Within N12, PtPbF6 (R-3, No. 148) (remark: doubtful: it includes the strain energy of another functional's geometry) is found to have a formation energy of -1.84 eV atom⁻¹.
Within WC, ScGaAlN3 (P3m1) (+1% uniaxial strain along [1-100], other dimensions held) is found to have a calculated smallest direct gap of 1.891 eV.
Within MACE-MPA-0+D3(BJ) (machine-learned potential), VS2IBr (P-1, No. 2) (remark: doubtful: it relaxed to a cell whose proportions differ from the given one's by over 8%) is found to have a Voigt–Reuss–Hill shear modulus of 12.05 GPa, a VRH Young's modulus of 31.06 GPa and a Poisson's ratio νH in the Hill approximation of 0.289.
Ba2LuPO6 (Fm-3m) was studied in DFT (r2SCAN), where its lattice constant a equals 7.961 angstrom, its volumetric mass density equals 7.590 g/cm3, its average nearest-neighbor distance equals 2.017 angstrom, its minimum distance from Ba to its nearest neighbors equals 2.824 angstrom and its longest center-to-vertex distance in the Ba coordination polyhedron equals 2.824 angstrom.
tungsten diarsenide (C2/m, No. 12) was studied in DFT (r2SCAN), where its atomic volume equals 17.0 Å^3/atom.
Within DFT (r2SCAN), LuRu3B (Pm-3m) is found to have a formation energy of -0.34 eV atom⁻¹.
Within WC, Mg4ZnO5 (Immm) is found to have a lowest ω_opt(Γ) (< 0 if imaginary) of 133.2 1/cm.
Within r²SCAN+SOC, Zn2Al (C2/m) (on the lattice of Au2Al) is found to have a density of states within about 0.2 eV of the Fermi energy of 0.330 states/eV per atom.
Within rVV10, In2CdF4 (I4/mmm) is found to have an incompressibility of 35 GPa.
LaFe2Ge2 (I4/mmm, No. 139) was studied in HSEsol, where its density of states within about 0.2 eV of the Fermi energy equals 0.305 states/eV per atom.
Mg5S4Te (R3m) was studied in DFT (PBEsol), where its formation energy equals -1.27 eV atom⁻¹.
Within PET-OMat-S (machine-learned potential), CaNiPdSi2 (I-4m2, No. 119) (remark: without LO-TO splitting) is found to have a highest phonon wavenumber at q = 0 (without LO–TO splitting) of 367 1/cm.
Within r²SCAN+D3(BJ)-ATM, Ca2LaBiO6 (C2/m, No. 12) is found to have a hole effective mass (harmonic mean over directions) of 1.551 mₑ.
As measured, unstrained CaFe2Si2 (I4/mmm) has c = 10.185 Å (powder X-ray diffraction). CaFe2Si2 (I4/mmm) (+1% uniaxial strain along [100]) was studied in DFT (r2SCAN), where its unit-cell parameter c equals 10.50 angstrom, its volumetric mass density equals 4.415 g/cm3, its average nearest-neighbor distance equals 2.491 angstrom, its minimum distance from Fe to its nearest neighbors equals 2.364 angstrom, its longest center-to-vertex distance in the Fe coordination polyhedron equals 2.380 angstrom and its mean lateral strain ε_lat equals -0.366 %.
Within DFT (PBEsol), LiCuGa2Se2S2 (C2, No. 5) (under biaxial strain of +2.4% in the (010) plane, other dimensions fixed) (remark: without LO-TO splitting) is found to have a highest phonon wavenumber at q = 0 (without LO–TO splitting) of 354 1/cm.
Rb3SO4F (P-43m, No. 215) was studied in DFT (r2SCAN), where its formation energy equals -2.23 eV atom⁻¹.
ordered In0.75Ga0.25N (I-42m, No. 121) ((001)-plane biaxial strain: +3%) was studied in DFT (PBEsol), where its atomic volume equals 14.6 Å^3/atom.
NaLiZrSe3 (C2/m, No. 12) ((001)-plane biaxial strain: +0.8%) was studied in hybrid DFT (HSE06), where its atomic volume equals 22.7 Å^3/atom.
CaTlSeI (R3m) was studied in hybrid DFT (HSE06), where its calculated energy gap equals 2.76 eV.
In2SnSe (I-42d) was studied in DFT (PBEsol), where its incompressibility equals 40 GPa.
MnAu3S4 (I-42m) was studied in hybrid DFT (HSE06) (remark: doubtful), where its atomic volume equals 22.0 Å^3/atom.
Within PET-OMAD-S (machine-learned potential), ScMo5 (P4/mmm, No. 123) is found to have an atomic volume of 16.0 Å^3/atom.
TiVSi (P4/nmm, No. 129) was studied in DFT (r2SCAN) (remark: without LO-TO splitting), where its highest phonon wavenumber at q = 0 (without LO–TO splitting) equals 413 1/cm.
Within DFT (LDA), Ta5Ru3 (P4/mmm, No. 123) is found to have a formation energy of -0.23 eV atom⁻¹.
In experiments on AuSn2 (Pbca), the formation enthalpy is -10.14 kcal/mol (298.15 K). Within DFT (PBEsol), AuSn2 (Pnnm, No. 58) is found to have a formation energy of -0.17 eV atom⁻¹.
Zn3Cu (Pmmm, No. 47) was studied in DFT (PBEsol) (remark: without LO-TO splitting), where its highest phonon wavenumber at q = 0 (without LO–TO splitting) equals 209 1/cm.
MgZr3N (Pmmm, No. 47) (uniaxial [100] strain of -2.4%) was studied in DFT (PBEsol) (remark: without LO-TO splitting), where its highest phonon wavenumber at q = 0 (without LO–TO splitting) equals 606 1/cm.
Within DFT (LDA), Ir7In (Fm-3m, No. 225) is found to have a formation energy of 0.04 eV atom⁻¹.
Within DFT (PBEsol), MoGaO4 (Cmmm, No. 65) (remark: without LO-TO splitting) is found to have a highest phonon wavenumber at q = 0 (without LO–TO splitting) of 812 1/cm.
BaPdBiO6 (P312, No. 149) (at the lattice parameters of BaPdSbO6) was studied in DFT (r2SCAN), where its average nearest-neighbor distance equals 2.045 angstrom and its mean distance d_avg of the 6 nearest atoms from the Bi site equals 2.091 angstrom.
calcium tungstate (I41/a, No. 88) (+3.38% [110]/[001] shear strain) was studied in GLLB-SC, where its calculated energy gap equals 6.70 eV.
When BaO (Fm-3m) is measured, the highest zone-centre phonon is 146 cm⁻¹ (infrared TO mode). BaO (F-43m) was studied in DFT (PBEsol) (remark: without LO-TO splitting), where its highest phonon wavenumber at q = 0 (without LO–TO splitting) equals 270 1/cm.